B2 MgAu (ε_biax = +1.5% in the (111) plane) was studied in PET-OMat-S (machine-learned potential) (remark: without LO-TO splitting), where its highest Γ-point phonon frequency equals 195 1/cm.
Within PBE, Sr2ScTaO6 (space group Amm2, no. 38) is found to have a formation energy from the elements of -3.1 eV per atom.
Within LDA, PbSi2C2Sn (space group P3m1, no. 156) is found to have a density of states within about 0.2 eV of the Fermi energy of 0.291 states/eV per atom.
Within GFN1-xTB (tight binding), In5YN6 (space group P31m) is found to have a Hill shear modulus of 22.50 GPa, an E_VRH of 60.00 GPa, a C11 of 116.7 GPa, a C12 of 60.08 GPa, a C13 of 29.30 GPa and a C33 of 86.25 GPa.
In2Ga2AlP5 (space group C222) was studied in r²SCAN, where its volume equals 22 Å3/atom.
PdCrO2 (space group C2/m, no. 12) ([010] axis strained uniaxially by -3%) was studied in PBE, where its longest Cr–neighbour distance in the first coordination sphere equals 1.985 angstrom and its average lateral strain equals 0.731 %.
Within r²SCAN, TiRu3O8 (space group C2/m) (-3% uniaxial strain along [001]) is found to have a longest O–neighbour distance in the first coordination sphere of 2.008 angstrom and an average lateral strain of 1.208 %.
Within PBE, HfPt (space group Pm-3m, no. 221) (lattice fixed to that of HfRu) is found to have a density of states within about 0.2 eV of the Fermi energy of 0.777 states/eV per atom, a Fermi velocity averaged over the Fermi surface of 6.377 10⁵ m/s, a Hill shear modulus of 38.61 GPa, an E_VRH of 110.3 GPa, a C11 of 276.7 GPa and a C12 of 245.2 GPa.
Within PET-OMat-S (machine-learned potential), ordered Ga0.75Al0.25N (space group Cm, no. 8) is found to have a formation energy from the elements of -0.8 eV per atom.
Within GW (G0W0 from PBE), SnCO4 (space group I-4, no. 82) (ε_biax = -2.4% in the (001) plane) is found to have a calculated band gap of 4.6 eV.
Within PBE+D3(BJ), HfSnS4 (space group P-3m1) (at 0.5 GPa) is found to have a volume of 22 Å3/atom.
SnCdGe2N4 (space group Cm, no. 8) (lattice fixed to that of SnZnGe2N4) was studied in PBEsol (remark: doubtful: the gap is so narrow that the bands may be inverted), where its me* equals 0.49 m₀.
Within PBE, NaLuS2 (space group R-3m, no. 166) is found to have a calculated band gap of 2.4 eV.
Sr2ZrRuO6 (space group C2/m, no. 12) was studied in PBEsol, where its net spin moment equals 0.2 μB/atom.
ScLuIn2O6 (space group P-3m1, no. 164) was studied in AM05 (remark: doubtful: it includes the strain energy of another functional's geometry), where its formation energy from the elements equals -2.4 eV per atom.
Within PET-OMAD-S (machine-learned potential), InGaAsBi (space group Pmm2, no. 25) (lattice fixed to that of InGaAsSb) is found to have a bulk modulus B of 57 GPa.
Within PBE, In6PAs3Sb2 (space group P3m1) (-3.6% biaxial strain in the (0001) plane) is found to have a volume of 29 Å3/atom.
MnFeNi2 (space group Pmmm, no. 47) (ε_biax = -1% in the (100) plane) was studied in PBE, where its calculated band gap equals 0.0 eV.
A sheet of W2MoS4Se2 (-1.5% biaxial strain in its plane) was studied in PBEsol, where its mean nearest-neighbour distance equals 2.413 angstrom, its separation of the outermost nuclei along the surface normal equals 3.334 angstrom, its minimum first-shell distance around W equals 2.382 angstrom and its longest W–neighbour distance in the first coordination sphere equals 2.511 angstrom.
cinnabar-type HgSe (space group P3221) (+1% biaxial strain in the (0001) plane) was studied in GW (G0W0 from PBE), where its calculated band gap equals 1.1 eV. As measured, unstrained HgSe (F-43m) has a band gap of 0.0 eV (zero-gap material).
Within LDA, GeTe3S (space group Cm, no. 8) is found to have a formation energy from the elements of 0.0 eV per atom.
InSn (space group P63/mmc, no. 194) was studied in PBEsol (remark: doubtful), where its Fermi velocity averaged over the Fermi surface equals 10.72 10⁵ m/s and its energy relative to the C222 phase equals 66.65 meV per atom.
Within rVV10, WSiC2 (space group P3m1, no. 156) (sheared by +1.5% between the [11-20] and [1-100] axes) is found to have a density of states within about 0.2 eV of the Fermi energy of 0.395 states/eV per atom.
Within PET-OMat-S (machine-learned potential), W4Mo3 (space group Fmmm) (+1% biaxial strain in the (001) plane) is found to have a volume of 16 Å3/atom.
Within EAM (force field), Mg3Au (space group P63/mmc, no. 194) (ε_biax = +1.6% in the (0001) plane) is found to have a volume of 23 Å3/atom. In experiments on unstrained Mg3Au (P63/mmc), the volume is 19.72 Å³/atom (diffraction).
Within PBE+D3(BJ), WReS2Te2 (space group P-6m2, no. 187) is found to have a cell parameter a of 3.236 angstrom, a c of 13.12 angstrom, a calculated density of 9.618 g/cm3 and a mean nearest-neighbour distance of 2.566 angstrom.
Within PBEsol, ordered In0.25Ga0.75N (space group P-4m2, no. 115) (ε_biax = +2.4% in the (001) plane) is found to have a volume of 13 Å3/atom.
HfSSe (space group P3m1, no. 156) was studied in rev-vdW-DF2, where its bulk modulus B equals 36 GPa.
Within HSE06, a 2D form of ordered Sn0.5Ge0.5S0.5Se1.5 is found to have a calculated Eg^dir of 1.173 eV.
Within r²SCAN+rVV10, ordered In2S1.5Te1.5 (space group C2/m, no. 12) (ε_biax = -1% in the (100) plane) is found to have a longest Te–neighbour distance in the first coordination sphere of 3.084 angstrom and a perpendicular strain ε⊥ along the (100) normal of 1.078 %.
InTaN2O (space group C2/m, no. 12) was studied in PBEsol, where its calculated Eg^dir equals 0.663 eV.
Within HSE06@PBE, AlTaO4 (space group I41md, no. 109) (ε_biax = +3% in the (001) plane) is found to have a calculated Eg^dir of 4.750 eV.